* orthorhombic Zr3NbTi4Si8 in No. 25: PBE E_form -0.49 eV atom⁻¹
* Sc3InN4 in I4/mmm, neutral N vacancy (next to 2 In and 4 Sc), 32-atom cell: r²SCAN mean outward relaxation of the nearest neighbours around the defect 0.018 Å, largest displacement magnitude among host-lattice atoms 0.194 Å
* ZrPtS2Se2 in Pm, sheet, 4 layers: r2SCAN+D3(BJ) cleavage energy Ecl 0.42 J m⁻²
* orthorhombic TaWO4(010) surface in No. 65, thickness t = 3.5 Å: r²SCAN E_surf 1.58 J m⁻²
* wurtzite zinc telluride, Bi incorporated on the Te sublattice (Bi_Te), 1 in every 18 substituted: PBEsol (remark: doubtful) total spin moment per cell 0.461 Bohr magnetons, largest on-site spin moment 0.060 Bohr magnetons
* gamma-HMnO2 in No. 14, N incorporated on the O sublattice (N_O) (3-fold site), 1 in every 16 substituted: PBEsol substitution energy 2.70 eV
* CoNiAl2 in P21, (001) surface, 9.1 Å film: vdW-DF2 (remark: doubtful: it includes the strain energy of another functional's geometry) E_surf 2.02 J m⁻²
* orthorhombic iron tetraboride, C incorporated on the B sublattice (C_B) (7-fold site), 12.5% C-doped: r²SCAN a 4.640 Å, lattice parameter b 5.237 Å, c lattice constant 2.894 Å, mean dopant-site bond length (CN = 7) 1.911 Å, change in average atomic volume -1.222 %
* tetragonal CoAuPb4(100) surface in No. 97, thickness t = 10.3 Å: LDA DOS within ~0.2 eV of EF 0.752 states/eV per atom
* rhombohedral Ga2Al2As3Sb(11-20) surface in No. 160, thickness t = 4.1 Å: PBEsol calculated VBM–CBM gap 1.55 eV
* Ge10SiCP12, ultrathin sheet: SCAN (remark: doubtful: it includes the strain energy of another functional's geometry) E_form 0.08 eV atom⁻¹
* rhombohedral yttrium oxyfluoride(0001) surface, thickness t = 18.8 Å: PBEsol E_surf 1.09 J m⁻²
* tetragonal TaWMo in No. 107, Ti incorporated on the Ta sublattice (Ti_Ta), 1 in every 9 substituted: PBEsol DOS within ~0.4 eV of EF 0.480 states/eV per atom
* rocksalt zirconium nitride in No. 225: PBEsol a 4.552 Å, volumetric mass density 7.410 g/cc, ⟨dNN⟩ 2.276 Å, shortest interatomic distance 2.276 Å; vs experiment: a = 4.56 Å (NaCl type), density 7.09 g/cm³ (fcc)
* tetragonal BaSrTa2O6 in No. 123, N incorporated on the O sublattice (N_O) (site 1 of 3), 16.7% N-doped: r²SCAN (remark: doubtful) DOS within ~0.4 eV of EF 0.195 states/eV per atom
* cubic Li3TlTe3 in No. 221, neutral Te-site vacancy (V_Te), 28-atom supercell, referenced to the pure elements: r²SCAN formation energy -0.36 eV
* NbWSe4, Bi substituting for Nb in a sheet, 25% Bi: WC DOS within ~0.4 eV of EF 0.370 states/eV per atom
* monoclinic Hf2TiS3Se3 in No. 8, ultrathin sheet, 1L nanosheet: HSE06 calculated minimum direct band gap 1.068 eV
* LuFeVO4 in R3m, neutral O vacancy (next to 3 Lu and 1 V), 28-atom cell: PBE electron spin polarization in an energy window around EF -27.93 %, total spin moment per cell 23.88 Bohr magnetons, largest on-site spin moment 3.579 Bohr magnetons
* chalcopyrite magnesium silicon arsenide, Ga incorporated on the Si sublattice (Ga_Si), 1 in every 8 substituted: r²SCAN calculated max. energy gap near EF 1.524 eV, calculated HOMO-LUMO energy gap ΔEHL 0.000 eV; vs experiment: undoped MgSiAs2 (I-42d): optical gap 1.83 eV (at an unstated temperature)
* tetragonal gallium antimonide (GaSb) in No. 119: r²SCAN calculated VBM–CBM gap 0.00 eV; vs experiment: GaSb (zincblende, F-43m): band gap 0.73 eV (300 K)
* monoclinic Fe5CoNi4(110) surface in No. 10, thickness t = 8.5 Å: PBEsol workfunction 4.60 eV
* AlB2-type NbB2 in P6/mmm, Hf substituting for Nb, under +1.2% of biaxial strain in the (0001) plane, 1 in 8: TPSS DOS within ~0.4 eV of EF 0.309 states/eV per atom
* tetragonal Mg3ZnO4 in No. 123, Al incorporated on the Zn sublattice (Al_Zn), 1 in every 4 substituted: PBE calculated max. energy gap near EF 2.209 eV, calculated HOMO-LUMO energy gap ΔEHL 0.000 eV
* Mo2AsP in Pmn21, (100) surface, 8.3 Å film: r²SCAN workfunction 4.43 eV
* CdZnS2 in P63mc, (10-10) surface, 6.9 Å film: PW91 ionisation energy 5.92 eV
* alpha-molybdenum digermanide(100) surface, thickness t = 12.6 Å: LDA (remark: doubtful: it includes the strain energy of another functional's geometry) E_surf 2.18 J m⁻²
* monoclinic Sn2PbSiGe4 in No. 6: LDA DOS within ~0.4 eV of EF 0.092 states/eV per atom, highest phonon frequency at q = 0 for the cell used in the calculation 353.6 1/cm, mixing energy relative to SnSiGe2 and SnPbGe2 in the Pm structure 24.85 meV/atom
* InTe in C2/m: SevenNet-0 (machine-learned potential) (remark: doubtful: it relaxed to a cell whose proportions differ from the given one's by over 8%) E_form -0.29 eV atom⁻¹; vs experiment: InTe (I4/mcm): formation enthalpy -71.2 kJ/mol (298.15 K, direct synthesis in a calorimetric bomb)
* monoclinic BAl3N4 in No. 8: PBE E_form -1.15 eV atom⁻¹
* trigonal Mg2SnZn9O12 in No. 157: PBEsol mixing energy relative to MgZn3O4 and SnZn3O4 in the P3m1 structure 11.58 meV/atom
* SnSi, (100) slab, thickness ≈ 11 Å: PBE DOS within ~0.2 eV of EF 0.429 states/eV per atom